How well do first-principles methods describe Ruddlesden–Popper Sr3V2O7 (I4/mmm)?

Lattice constant a
- calculated, r²SCAN: 3.851 Å
- calculated, PBE+U: 3.973 Å
- calculated, PBE: 3.866 Å
- calculated, PBEsol: 3.795 Å
- experiment: 3.839 Å (tetragonal, polycrystal, powder X-ray diffraction)

Lattice constant c
- calculated, PBE: 20.29 Å
- calculated, PBEsol: 20.19 Å
- calculated, r²SCAN: 20.15 Å
- calculated, PBE+U: 19.94 Å
- experiment: 20.262 Å (single crystal, single-crystal diffraction)
- experiment: 20.25 Å (tetragonal, polycrystal, powder X-ray diffraction)